First-principles data

According to GW (G0W0@PBEsol), GaAl<sub>3</sub>P<sub>4</sub> [P-43m, No. 215] has a calculated bandgap of 2.19 eV.
At the SevenNet-0 (machine-learned potential) level, a neutral Cd vacancy in CdSnF6 [R-3] (32-atom cell, from the pure elements) shows an E<sub>f</sub> of 8.12 eV.
In experiments on GeSe (orthorhombic (GeS-type, Pnma)), the ionisation energy is 5.47 eV (photoemission). At the HSE06@PBE level, the (11-20) surface plane of rhombohedral GeSe [R3m, No. 160] (7.8 Å slab) shows a VBM depth below vacuum of 5.06 eV.
According to HSE06, Zn substituting for Bi in a sheet of BiSbSeTe2 (1 in 4) has a calculated maximum bandgap in the neighbourhood of the Fermi energy of 0.956 eV and a calculated E<sub>LUMO</sub> − E<sub>HOMO</sub> of 0.000 eV.